Computed values

hexagonal SrCaNI (#186) by HSE06 → average volume per atom 25 A^3/atom
trigonal BaAgAlF6 (#149), P = 6 GPa by PET-MAD-S 1.6 (machine-learned potential) → average volume per atom 15 A^3/atom
orthorhombic Rh2NiCuAl4 (#38), P = 10 GPa by PET-OMAD-S (machine-learned potential) → average volume per atom 12 A^3/atom
monoclinic niobium dioxide (#14) by r2SCAN → average volume per atom 12 A^3/atom; vs observed: NbO2 (I41/a): volume 11.72 Å³/atom (diffraction)
HfNiGe2 (Pmn21) by r2SCAN → average volume per atom 16 A^3/atom
tetragonal Fe2Co2Al3Si (#123), P4/mmm ordered phase, 25% dissimilar pairs by PET-OMat-S (machine-learned potential) → average volume per atom 11 A^3/atom
tetragonal Ni5MgAs (#123) by r2SCAN → average volume per atom 12 A^3/atom
LuSb2O4Cl (P4/mmm) by LAK → average volume per atom 16 A^3/atom